[DFT (PBEsol)] Cu3AsS4 (space group P-43m), +3% uniaxial strain along [001]: density of electronic states g(E) within roughly 0.2 eV on either side of the Fermi level = 0.326 states/eV per atom, E(ε) − E(0) = 2.356 meV atom⁻¹, applied uniaxial stress (σ > 0 for tension) = 1.578 GPa
[DFT (LDA)] MnPtO3 (space group R-3) (remark: doubtful: it includes the strain energy of another functional's geometry): ΔHf = -1.12 eV per atom
[optB88-vdW] iron platinum (space group Pmma): calculated Eg = 0.00 eV; vs lab value: FePt (P4/mmm): band gap 0 eV (metallic, no gap)
[DFT (r2SCAN)] Ta4Cr3 (space group I4/mmm): cell volume per atom = 15.1 Å³ per atom
[DFT (LDA)] MnP-type nickel monosilicide (space group Pnma), +4.5% shear strain between [001] and [010]: calculated Eg = 0.00 eV; vs lab value: unstrained NiSi (Pnma): band gap 0 eV (a metal, no gap)
[SevenNet-0+D3(BJ) (machine-learned potential)] C4H12Br4CuN2 (space group C2/c), at 12 GPa (remark: doubtful: it relaxed to a cell whose proportions differ from the given one's by over 8%; without LO-TO splitting): top zone-centre optical mode = 3158 cm-1
[PET-MAD-S 1.6 (machine-learned potential)] barium chromate (space group I41/a), -1% uniaxial strain along [100]: E(ε) − E(0) = 0.185 meV atom⁻¹, applied uniaxial stress (σ > 0 for tension) = -0.354 GPa
[PET-OMat-S (machine-learned potential)] Mo3Ni5 (space group Pmm2): cell volume per atom = 12.6 Å³ per atom
[DFT (PBEsol)] BaMn2F6 (space group P-31m), spins up-up-down: calculated Eg = 2.06 eV
[HSE06+D3(BJ)] C4H8N3O4As (space group P1): calculated Eg = 4.58 eV
[MS1] TiRuRhB (space group F-43m): ΔHf = -0.40 eV per atom
[SevenNet-l3i5 (machine-learned potential)] KAgHgS2 (space group C2/m): lowest optical phonon frequency at Γ (imaginary shown as negative) = 18.75 cm-1
[DFT (r2SCAN)] HfS2, sheet: calculated lowest direct band-gap energy E_dir = 2.443 eV
[DFT (r2SCAN)] Pb2Mg2S3Se (space group R3m) (remark: doubtful: it includes the strain energy of another functional's geometry): ΔHf = -1.08 eV per atom
[DFT (PBEsol)] RuNi4Al5 (space group P4/mmm), +1.5% uniaxial strain along [001], other dimensions held: density of electronic states g(E) within roughly 0.2 eV on either side of the Fermi level = 0.435 states/eV per atom, E(ε) − E(0) = 2.029 meV atom⁻¹, applied uniaxial stress (σ > 0 for tension) = 3.655 GPa
[DFT (LDA)] Ba2MnZn2As2O2 (space group I4/mmm), spins ferromagnetic: net magnetic moment μ = 0.51 μB/atom